When Cr4CN2Cl2 (P-3m1, #164) is calculated with r2SCAN+rVV10, the calculated electronic band gap is 0.48 eV. We ran r2SCAN+U+rVV10 on Cs2TiCl6 (Fm-3m) and found that its calculated electronic band gap is 2.65 eV. When Cs2TiCl6 (Fm-3m) is measured, the optical gap is 2.54 eV (film, optical absorption onset). We ran DFT-HSE06 on CuP2 (P21/c) and found that its calculated electronic band gap is 1.10 eV. When it is measured, the band gap is 1.55 eV (optical absorption edge at room temperature). We ran DFT-r2SCAN on InIrCa (Pnma, #62) and found that its calculated electronic band gap is 0.00 eV.